DFT results

* Ba2Pb2As2O [#139]: MS-PBEl N(E) within ~0.2 eV of EF 0.135 states/eV per atom
* C40H60N2O6 [#2], at 2 GPa: HSE06+D3(BJ) calculated direct band gap 1.673 eV [measured: C40H60N2O6 (P-1): optical gap 1.91 eV (film, optical absorption)]
* MgAl2Se4 [#46], Ima2 order: HSE06 cell volume per atom 25.1 A^3/atom
* Ca2Li2STeF2 [#99]: LDA C33 84.53 GPa, C44 35.51 GPa, ν_VRH 0.249, longitudinal sound speed in the polycrystalline material 5.363 km/s, polycrystalline transverse sound velocity 3.101 km/s, elastic-constant Debye temperature TD 401.5 K
* Cr5Te4 [I4/m], on the lattice of Ti5Te4: PBEsol (remark: doubtful) calculated band gap Eg 0.00 eV
* MnIrCoSn [#216], +2% uniaxial strain along [110]: WC magnetic moment 1.25 μB/atom
* C10H18Br2N4S2Sn [#2], at 6 GPa: r2SCAN+D3(BJ) (remark: doubtful: the cells may differ in a second way, such as a distortion that only some of them made, so their differences needn't come from the stated change; without LO-TO splitting) highest Γ-point phonon frequency 3396 cm⁻¹
* Pt5GeP [#123]: PBEsol E_f -0.33 eV/atom
* Ba2Tl2O5 [Ima2]: r2SCAN mass density 7.711 g/cm^3, mean nearest-neighbour distance 2.271 Å, lattice parameter a 17.20 Å, unit cell dimension b 6.293 Å, unit-cell edge length c 6.078 Å, mean first-shell distance ⟨R⟩ for the Tl site 2.230 Å
* Sc5Sb4Te [#71]: PBEsol cell volume per atom 24.5 A^3/atom
* Ba2LaTaO6 [#148]: MACE-MPA-0 (machine-learned potential) cell volume per atom 16.6 A^3/atom
* Mg2Pd5Ag3Au2 [Cm], at 7.5 GPa: WC cell volume per atom 15.1 A^3/atom